Simulation summary

[DFT-PBE] Hf₂LuZr (Pmm2) (remark: without LO-TO splitting): highest-frequency Γ mode without LO–TO splitting = 155 1/cm
[DFT-r2SCAN] Ga₃P₂Sb (I4̄m2): calculated direct band gap = 0.888 eV [observed: Ga3P2Sb (alloy, F-43m): band gap 1.65 eV (film)]
[MACE-MPA-0 (machine-learned potential)] ordered AlP₀.₅As₀.₅ (P3m1) (remark: without LO-TO splitting): highest-frequency Γ mode without LO–TO splitting = 381 1/cm
[DFT-PBE] ordered Sb₂Se₀.₇₅Te₀.₂₅ (P3m1), (0001) in-plane biaxial strain of -2.4% (remark: doubtful): density of states N(E) averaged over approximately E_F ± 0.4 eV = 0.430 states/eV per atom
[HSE06@PBE] SnZrS4, sheet: E_vac − E_VBM = 7.1 eV
[DFT (LDA)] C₂TaTi (R3̄m), [112̄0], [0001] shear strain component = +1.8%: density of states N(E) averaged over approximately E_F ± 0.2 eV = 0.295 states/eV per atom, mean magnitude of the group velocity on the Fermi surface = 6.769 10⁵ m/s
[PBE+U] CuO₈ScW₂ (P2): mean atomic volume = 12 Å^3/atom
[DFT-PBE] O₆PbSn₂Sr (Amm2), +3% [010] uniaxial strain: mean atomic volume = 14 Å^3/atom
[PET-OMAD-S+D3(BJ) (machine-learned potential)] CdHg2Zn2Te5 (Imm2): mean atomic volume = 31 Å^3/atom
[SevenNet-l3i5 (machine-learned potential)] K₃NbO₉Ta₂ (P3̄m1): G_VRH = 109.8 GPa, E_Hill = 274.1 GPa, elastic stiffness constant C11 = 319.5 GPa, elastic stiffness constant C12 = 99.07 GPa, elastic stiffness constant C13 = 125.2 GPa, elastic stiffness constant C33 = 293.4 GPa
[DFT-PBEsol] FH₆NaO₆Te (R3), -2.4% [0001] uniaxial strain (remark: doubtful): directionally averaged hole effective mass (harmonic mean) = 5.717 m_e
[MACE-MPA-0 (machine-learned potential)] HfMg₄O₈Si (C2/m): enthalpy of formation = -2.9 eV atom⁻¹
[PET-OMat-S (machine-learned potential)] ordered In₁.₅Ga₀.₅O₃ (R3), ε_biax = -3% in the (0001) plane, all other strains zero: energy relative to the unstrained structure = 30.83 meV atom⁻¹, avg. in-plane stress (+ = tension) = -14.21 GPa
[TASK] MgSSeZn (P3m1), ε_biax = +3% in the (0001) plane, all other strains zero: electron effective mass = 0.25 m_e
[vdW-DF2] AsCu₃S₄ (Pmn2₁), (001) in-plane biaxial strain of -1.5%: mean atomic volume = 21 Å^3/atom [observed: unstrained AsCu3S4 (Pmn21): volume 18.27 Å³/atom (diffraction)]
[DFT-PBEsol] Ni2ZnGe (Fm-3m): lowest ω_opt(Γ) (< 0 if imaginary) = 149.3 1/cm